Computed values

AlGaCO in P3m1, trigonal
functional: PBE+D3(BJ)
average volume per atom: 12.0 Å³/atom

TiPb2O6 in C222
functional: SevenNet-l3i5 (machine-learned potential)
average volume per atom: 25.8 Å³/atom

LiCsH<sub>4</sub>SO<sub>5</sub> in Cm, monoclinic, -1.5% isotropic strain within the (001) plane
functional: DFT-PBE
average volume per atom: 13.1 Å³/atom
experimental value: unstrained LiCsH4SO5 (Cm): volume = 12.84 Å³/atom (diffraction)

YScO<sub>3</sub> (yttrium scandate) in R3c, rhombohedral
functional: DFT (LDA)
average volume per atom: 12.2 Å³/atom

Hg2SeTe in P4/mmm
functional: PET-OMat-S (machine-learned potential)
average volume per atom: 26.9 Å³/atom

PbTiSr<sub>2</sub>O<sub>6</sub> in Fm-3m, cubic
functional: WC
average volume per atom: 13.5 Å³/atom

10H-ZnS in P63mc, started as P63mc (form 1)
functional: DFT-PBE
average volume per atom: 20.1 Å³/atom
experimental value: volume = 19.76 Å³/atom (10-layer polytype, diffraction)

rock-salt LiBr in Fm-3m
functional: DFT (LDA)
average volume per atom: 18.8 Å³/atom
experimental value: volume = 20.81 Å³/atom (diffraction)

Nb<sub>4</sub>C<sub>3</sub>Si in P6<sub>3</sub>/mmc, hexagonal
functional: DFT-PBEsol
average volume per atom: 12.3 Å³/atom

Al<sub>2</sub>GaSb<sub>3</sub> in Imm2, orthorhombic, -1% uniaxial deformation along [010]
functional: DFT-PBE
average volume per atom: 30.0 Å³/atom

Hf8Al2C3N3 in P-3m1
functional: DFT-PBEsol
average volume per atom: 13.8 Å³/atom

Cd<sub>2</sub>Li<sub>4</sub>SiGeO<sub>8</sub> in Pm, monoclinic
functional: MACE-MPA-0 (machine-learned potential)
average volume per atom: 12.0 Å³/atom

Ni<sub>6</sub>CoMn in P4/mmm, tetragonal
functional: SevenNet-0 (machine-learned potential)
average volume per atom: 11.0 Å³/atom

Cd4Zn2S5Te in P3m1
functional: r2SCAN+D3(BJ)
average volume per atom: 24.5 Å³/atom

bcc Sn in Im-3m
functional: GFN1-xTB (tight binding)
average volume per atom: 19.6 Å³/atom
experimental value: Sn (I41/amd): volume = 27.05 Å³/atom (diffraction)

Na<sub>2</sub>CO<sub>3</sub> (sodium carbonate) in C2/m, monoclinic, +3.6% isotropic strain within the (100) plane
functional: DFT-PBE
average volume per atom: 12.6 Å³/atom
experimental value: unstrained Na2CO3 (C2/m): volume = 11.56 Å³/atom (295 K, diffraction)